Simulation summary

TiTe₃Se (Ama2) | r²SCAN | ρ_calc: 5.963 g cm⁻³ | mean nearest-neighbour (NN) spacing: 2.779 Å | a-axis length: 7.002 Å | length of lattice vector b: 9.215 Å | lattice parameter c: 8.798 Å | average nearest-neighbor distance at the 8-coordinate Ti site: 2.835 Å
CdMgCs₄Ge₂ (C2/m), constrained to the Cs₄MgCdPb₂ lattice | r²SCAN | θD from elastic constants: 80.40 K
Zn₄Mg₃S₅Se₂ (R3m) | GGA-PBEsol | conduction-band effective mass: 0.18 m0
Al5P4Sb (R3m), +1.5% uniaxial strain along [0001], other dimensions held | HSE03 | calculated minimum direct energy gap: 1.283 eV
HgF (I4/mmm), at 0.5 GPa | PET-OMat-S+D3(BJ) (machine-learned potential) | average volume per atom: 18.8 Å3/atom [observed: HgF (I4/mmm) at ambient pressure: volume = 18.25 Å³/atom (diffraction)]
NiIr₂Mo₃Si₃ (P3m1) | r²SCAN | elastic stiffness constant C33: 317.3 GPa | elastic stiffness constant C44: 52.71 GPa | ν (Hill average): 0.409 | longitudinal acoustic velocity (polycrystalline average): 5.189 km/s | transverse wave speed cT in a polycrystalline solid: 2.035 km/s | θD from elastic constants: 273.2 K
Sn₂Ga₄FeSc₂ (I4/mmm) | HSE06 | density of states within about 0.2 eV of the Fermi energy: 0.197 states/eV per atom
Ge-III | HSE06 | average volume per atom: 20.7 Å3/atom [observed: volume = 20.45 Å³/atom (diffraction)]